Formula; Symmetry; System; observed; Functional; Remark; Result
Sc2RuPd; P4/mmm; -; -; optB88-vdW; -; ΔHf -0.87 eV per atom
orthorhombic Li₂GeSe₃; Imm2, no. 44; ε_biax = -1% in the (001) plane; -; HSE; -; lowest ω_opt(Γ) (< 0 if imaginary) 51.02 cm-1
MgCdSi2P4; I-4; -; -; r²SCAN; -; "D_calc 3.125 g/cm^3; nearest-neighbor distance averaged over all atoms 2.329 Å; unit-cell parameter a 5.702 Å; unit-cell parameter c 10.36 Å; average bond length from Cd to its 4 closest atoms 2.574 Å; average bond length from Mg to its 4 closest atoms 2.535 Å"
hexagonal tantalum diarsenide; P6₂22, no. 180; -; -; HSE; -; ΔHf -0.16 eV per atom
orthorhombic Sr₂GaSn; Amm2, no. 38; -; -; SevenNet-l3i5 (machine-learned potential); -; bulk modulus B0 30 GPa
rhombohedral PbLaZnNbO₆; R3, no. 146; -; -; GGA-PBEsol; -; calculated smallest direct gap 3.144 eV
rhombohedral SrPdF₆; R3̄, no. 148; -; -; PET-MAD-S 1.6+D3(BJ) (machine-learned potential); -; atomic volume 14.7 Å3/atom
orthorhombic silicon(IV) selenide; C222₁, no. 20; -; SiSe2 (bulk chain structure of edge-sharing tetrahedra, Ibam): highest zone-centre phonon 515 cm⁻¹ (Raman); GGA-PBEsol; without LO-TO splitting; highest-frequency Γ mode without LO–TO splitting 450 cm-1
orthorhombic BaCu₃O₄; Cmmm, no. 65; -; -; r²SCAN; without LO-TO splitting; highest-frequency Γ mode without LO–TO splitting 593 cm-1
rhombohedral BaPdLiIn; R3m, no. 160; -; -; GGA-PBEsol; -; calculated band-gap energy 0.00 eV
orthorhombic SnPb₃STeSe₂; Pmm2, no. 25; under uniaxial strain of +1% in the [100] direction; -; PET-OMat-S (machine-learned potential); -; atomic volume 30.6 Å3/atom
Ag5Al; P4/mmm; at 3 GPa; -; r2SCAN+SOC; -; DOS within ~0.2 eV of EF 0.269 states/eV per atom